{"formula": "HfZrN2", "sg": "P4/mmm, no. 123", "xc": "PBE", "volume [Å³/atom]": 11.9}
{"formula": "Zr2MoTiSe8", "case": "sheet", "xc": "PBE", "remark": "doubtful", "density of states within about 0.2 eV of the Fermi level [states/eV per atom]": 0.480}
{"formula": "beta-trigermanium tetranitride", "case": "-1.5% uniaxial strain along [1-100]", "xc": "PBEsol", "mean transverse strain [%]": 0.458}
{"formula": "elemental sodium (Na)", "sg": "Im-3m, no. 229", "xc": "r2SCAN", "volume [Å³/atom]": 38.5, "experiment": "volume 39.49 Å³/atom (293 K, diffraction)"}
{"formula": "In2GaAlSe6", "sg": "P-6m2", "xc": "SevenNet-0+D3(BJ) (machine-learned potential)", "shear modulus (Hill average) [GPa]": 7.08, "Young's modulus (Hill average) [GPa]": 20.45, "elastic constant C11 [GPa]": 70.04, "elastic constant C12 [GPa]": 68.93, "elastic constant C13 [GPa]": 45.30, "elastic constant C33 [GPa]": 94.86}
{"formula": "Zn8S7Se", "sg": "P3m1, no. 156", "case": "at 20 GPa", "xc": "PBEsol", "volume [Å³/atom]": 16.5}
{"formula": "LaCdGa", "sg": "P-6m2, no. 187", "xc": "PBE", "volume [Å³/atom]": 25.8}
{"formula": "PbMg5Se6", "sg": "P3m1", "xc": "PBE", "mean electron effective mass [m_e]": 0.99}
{"formula": "rutile SnO2", "sg": "P42/mnm", "case": "-1% biaxial strain in the (001) plane", "xc": "rigid-ion Morse (force field)", "remark": "without LO-TO splitting", "highest zone-center phonon frequency [cm-1]": 881, "experiment": "unstrained SnO2 (rutile, P42/mnm): highest zone-centre phonon 779.5 cm⁻¹ (powder, 80 K, Raman spectroscopy)"}
{"formula": "HfZrC2", "sg": "R-3m, no. 166", "case": "+1.5% shear strain between [1-100] and [0001]", "xc": "revPBE", "computed band gap [eV]": 0.00}
{"formula": "scandium sesquioxide (Sc2O3)", "sg": "R3m, no. 160", "xc": "r²SCAN+rVV10", "volume [Å³/atom]": 12.2, "experiment": "Sc2O3 (Ia-3): volume 11.96 Å³/atom (diffraction)"}
{"formula": "Zr3HfO8", "sg": "Pmm2", "case": "+3% uniaxial strain along [001], other dimensions held", "xc": "RPBE", "mean electron effective mass [m_e]": 0.91}
{"formula": "iron palladium (FePd)", "sg": "P63/mmc, no. 194", "xc": "PBEsol", "volume [Å³/atom]": 13.2}
{"formula": "Si4GeSn3", "sg": "P2", "case": "-3% biaxial strain in the (001) plane", "xc": "PBEsol", "density of states within about 0.2 eV of the Fermi level [states/eV per atom]": 0.058}
{"formula": "MoNbSi2", "sg": "R-3m, no. 166", "xc": "r2SCAN", "density of states within about 0.2 eV of the Fermi level [states/eV per atom]": 0.821, "mean Fermi velocity [10⁵ m/s]": 4.144}
{"formula": "Ni3AuIn2", "sg": "P-3m1, no. 164", "xc": "MACE-MPA-0 (machine-learned potential)", "formation energy [eV/atom]": -0.11}
{"formula": "HfTa4W2C7", "sg": "R3m", "xc": "r2SCAN", "lattice constant a [Å]": 3.153, "lattice constant c [Å]": 54.02, "density [g/cm³]": 14.50, "mean distance to the nearest neighbour [Å]": 2.219, "shortest distance from Hf to its first shell of neighbours [Å]": 2.279, "longest distance from Hf to its first shell of neighbours [Å]": 2.279}
{"formula": "PbMg2SeTe2", "sg": "Imm2, no. 44", "case": "+1% uniaxial strain along [010]", "xc": "SCAN", "computed smallest direct gap [eV]": 1.855}
{"formula": "Cs3BrI2", "sg": "P4/mmm, no. 123", "case": "+1.5% biaxial strain in the (001) plane", "xc": "LDA", "computed band gap [eV]": 3.57}
{"formula": "ZrRuCoSi2", "sg": "I-4m2, no. 119", "xc": "PBE", "density [g/cm³]": 6.955, "mean distance to the nearest neighbour [Å]": 2.445, "lattice constant a [Å]": 3.901, "lattice constant c [Å]": 9.644, "mean distance from the Co site to its 4 nearest neighbours [Å]": 2.307}
{"formula": "InScMn2O6", "sg": "P-3m1, no. 164", "case": "no spin", "xc": "PBEsol", "volume [Å³/atom]": 10.7}
{"formula": "KYS2", "sg": "R-3m, no. 166", "case": "+3% biaxial strain in the (0001) plane", "xc": "LDA", "computed smallest direct gap [eV]": 2.837}
{"formula": "Al4NSb3", "sg": "Amm2, no. 38", "xc": "PBE", "remark": "doubtful", "density of states within about 0.2 eV of the Fermi level [states/eV per atom]": 0.248}
{"formula": "Hf2GeSiO8", "sg": "C2/m, no. 12", "xc": "PET-MAD-S 1.6 (machine-learned potential)", "bulk modulus [GPa]": 248}